First-principles data

silver bismuth selenide (AgBiSe2) [P4/mmm, tetragonal] by PW91 (remark: doubtful) => average Fermi velocity 3.659 10⁵ m/s
CrB-type CaSi [Cmcm], at 8 GPa by DFT-PBEsol (remark: doubtful) => average Fermi velocity 3.398 10⁵ m/s
intermetallic Ti2PtCu [P4/mmm, tetragonal] by LDA (VWN) (remark: doubtful) => average Fermi velocity 2.477 10⁵ m/s
zirconium nitride (ZrN) [P6_3/mmc, hexagonal] by DFT-PBEsol (remark: doubtful) => average Fermi velocity 4.751 10⁵ m/s
L12 ScAl3, fixed ScGa3 cell by DFT (r2SCAN) (remark: doubtful) => average Fermi velocity 8.217 10⁵ m/s
hcp Al [P63/mmc] by DFT (r2SCAN) (remark: doubtful) => average Fermi velocity 15.36 10⁵ m/s
WMoN2 [P3m1] by WC (remark: doubtful) => average Fermi velocity 3.242 10⁵ m/s
delta′-NbN [P6_3/mmc, hexagonal] by AM05 (remark: doubtful) => average Fermi velocity 4.798 10⁵ m/s
scandium aluminum arsenide (ScAlAs2) [P4/mmm, tetragonal] by DFT-PBEsol => average Fermi velocity 5.923 10⁵ m/s, shear modulus (VRH average) 44.21 GPa, E_VRH 113.5 GPa, second-order elastic constant C11 155.6 GPa, second-order elastic constant C12 73.79 GPa, second-order elastic constant C13 40.00 GPa
SiGe [P6_3/mmc, hexagonal] by optB88-vdW => average Fermi velocity 11.70 10⁵ m/s, total-energy difference E − E_P-6m2 417.7 meV/atom
intermetallic AgGaSn [I4mm, tetragonal], under biaxial strain of -1% in the (001) plane by DFT-PBEsol (remark: doubtful) => average Fermi velocity 10.83 10⁵ m/s, strain energy per atom 1.150 meV/atom
intermetallic NiAg2 [I4/mmm, tetragonal] by WC => average Fermi velocity 4.648 10⁵ m/s
AgAsO2 [P4mm], on the lattice of AgSbO2 by PBE+D3(BJ) => average Fermi velocity 2.349 10⁵ m/s
intermetallic AuAgIn [R3m, rhombohedral] by LDA (VWN) (remark: doubtful) => average Fermi velocity 9.524 10⁵ m/s
Fe2OS [R-3m], on the lattice of Co2OS by SCAN => average Fermi velocity 1.585 10⁵ m/s, largest on-site spin moment 3.289 Bohr magnetons
intermetallic AgIn [Pm-3m, cubic] by r2SCAN+D3(BJ) (remark: doubtful) => average Fermi velocity 12.66 10⁵ m/s
PdSe [P63/mmc] by DFT-PBE => average Fermi velocity 4.423 10⁵ m/s
intermetallic FeCoPdNi [Pmmm, orthorhombic] by DFT-PBEsol (remark: doubtful) => average Fermi velocity 3.551 10⁵ m/s
rock-salt CrN by DFT-PBE (remark: not the ground state) => average Fermi velocity 2.154 10⁵ m/s, spin polarization ratio near the Fermi energy 77.10 %, second-order elastic constant C11 397.4 GPa, largest on-site spin moment 2.307 Bohr magnetons; vs measured: ordered moment 2.4 μB (for Cr, in the orthorhombic phase below the Néel point, by neutron diffraction); CrN (Fm-3m): C11 540 GPa (film, X-ray diffraction strain analysis of a polycrystalline coating)
L12 ScGa3 by LAK (remark: doubtful) => average Fermi velocity 6.416 10⁵ m/s
intermetallic Nb2CuAl [Pmmm, orthorhombic], under biaxial strain of +0.5% in the (001) plane by BLYP (remark: doubtful) => average Fermi velocity 3.407 10⁵ m/s
intermetallic NiCu [Pm-3m, cubic] by DFT-PBE => average Fermi velocity 2.102 10⁵ m/s, largest on-site spin moment 0.164 Bohr magnetons
intermetallic Mg2TlCd [F-43m, cubic] by MS2 (remark: doubtful) => average Fermi velocity 11.98 10⁵ m/s
InBAsSb [R3m] by DFT-PBEsol => average Fermi velocity 9.351 10⁵ m/s
B2 TaRu [Pm-3m, cubic] by vdW-DF-cx (remark: doubtful) => average Fermi velocity 3.131 10⁵ m/s
V2CO [P-6m2, hexagonal] by DFT-PBE => average Fermi velocity 2.143 10⁵ m/s
Ta2SiGe [Pmmm, orthorhombic] by vdW-DF-cx (remark: doubtful) => average Fermi velocity 7.200 10⁵ m/s
L12 Fe3Ga [Pm-3m, cubic], +1.5% [001] uniaxial strain by DFT-PBEsol => average Fermi velocity 2.773 10⁵ m/s, largest on-site spin moment 2.383 Bohr magnetons, strain energy per atom 0.636 meV/atom, stress along the uniaxial loading direction (positive for tension) 1.205 GPa; vs measured: unstrained Fe3Ga (Fm-3m): ordered moment 2.18 μB (for Fe, 298 K, site D)
manganese telluride (MnTe) [P6_3/mmc, hexagonal], under biaxial strain of +1.2% in the (0001) plane by DFT (LDA) => average Fermi velocity 3.178 10⁵ m/s, largest on-site spin moment 4.215 Bohr magnetons, strain energy per atom 1.700 meV/atom, mean in-plane stress σ_∥ (positive = tensile) 1.040 GPa; vs measured: MnTe (P63/mmc): ordered moment 4.62 μB (for Mn, at 2 K, by neutron diffraction, on a single crystal)
intermetallic Hf2NiCu [Amm2, orthorhombic], under biaxial strain of +1.6% in the (010) plane by LDA (VWN) => average Fermi velocity 2.139 10⁵ m/s
intermetallic RuCoGa2 [Fm-3m, cubic] by DFT (LDA) => average Fermi velocity 5.313 10⁵ m/s, shear modulus (VRH average) 95.84 GPa, E_VRH 250.9 GPa, second-order elastic constant C11 327.9 GPa, second-order elastic constant C12 164.5 GPa, second-order elastic constant C44 106.6 GPa
PtMn3 [Pm-3m] by r2SCAN+rVV10 (remark: not the ground state; doubtful) => average Fermi velocity 3.236 10⁵ m/s